Simulation summary

formula  space group  system  method  remark  result  expt.
ScFe3  R-3m  neutral Fe-on-Sc antisite (20-fold site), 36-atom cell  DFT (PBEsol)  -  average outward displacement of the defect's nearest neighbors -0.027 angstrom; max. displacement of host atoms 0.088 angstrom  -
Fe5Ag4Ni  Pmmm  -  EAM (force field)  -  Debye temperature (elastic) 224.9 K  -
MgLa2PtO6  P21/c  -  hybrid DFT (HSE06)  -  calculated VBM–CBM gap 3.97 eV  -
monoclinic PdZnIr<sub>2</sub>La<sub>2</sub>  C2/m  -  hybrid DFT (HSE06)  -  transverse sound velocity v<sub>t</sub> of the polycrystalline aggregate 1.941 km s⁻¹; Debye temperature (elastic) 242.1 K  -
triclinic AgBaF<sub>5</sub>  P-1  neutral V<sub>F</sub> center (site 2 of 5), 28-atom host supercell, chemical potentials taken from the elemental phases  SevenNet-l3i5 (machine-learned potential)  -  formation energy E<sub>f</sub> 1.66 eV  -
(110) tetragonal Au<sub>2</sub>InSb surface  P4/mmm  8.4 Å thick  DFT (r2SCAN)  -  surface energy per unit area 0.43 J m-2  -
rhombohedral SnGe<sub>11</sub>  R3  neutral Ge<sub>Sn</sub> center, supercell size: 48 atoms  rVV10  -  DOS near E<sub>F</sub> (about ±0.4 eV) 0.079 states/eV per atom  -
trigonal ordered Ta<sub>1.75</sub>Nb<sub>0.25</sub>N  P3m1  O<sub>N</sub> center (site 4 of 4), 1 in every 16 substituted  DFT (LDA)  doubtful: it includes the strain energy of another functional's geometry  substitutional energy 0.04 eV  -
Ti<sub>2</sub>CSi MAX phase  -  neutral C<sub>Si</sub> center, 32-atom host supercell, chemical potentials taken from the elemental phases  r2SCAN+D3(BJ)-ATM  -  formation energy E<sub>f</sub> 2.82 eV  -
MgPd2Zn  P4/mmm  -  HSEsol+SOC  -  atomic volume 14.4 Å³/atom  -
orthorhombic EuH<sub>2</sub>  Pnma  -  hybrid DFT (HSE06)  -  calculated VBM–CBM gap 1.48 eV  band gap 1.85 eV (optical absorption)
Co<sub>2</sub>Fe<sub>6</sub>N  -  (101) surface slab, thickness: approx. 8 Å, indexing: ordered cell, substitution: Mn for outermost Co  hybrid DFT (HSE06)  doubtful  work function 4.29 eV  -
Mg6CrMnO8  P4/mmm  neutral Mg vacancy (site 1 of 3), 32-atom cell  DFT (r2SCAN)  -  average outward displacement of the defect's nearest neighbors 0.128 angstrom; max. displacement of host atoms 0.163 angstrom  -
trigonal W<sub>3</sub>TaSe<sub>5</sub>Te<sub>3</sub>  P3m1  As<sub>Se</sub> center (site 1 of 5), 1 in every 15 substituted  r2SCAN+rVV10  -  DOS near E<sub>F</sub> (about ±0.4 eV) 0.335 states/eV per atom  -
AlNaP<sub>2</sub>Se<sub>6</sub>  -  neutral V<sub>Na</sub> center in a sheet, 40-atom host supercell, chemical potentials taken from the elemental phases  DFT (r2SCAN)  -  formation energy E<sub>f</sub> 3.50 eV  -
In2PAs  Cc  neutral In vacancy (site 2 of 4), 32-atom cell  DFT (r2SCAN)  -  average outward displacement of the defect's nearest neighbors -0.153 angstrom; max. displacement of host atoms 0.281 angstrom  -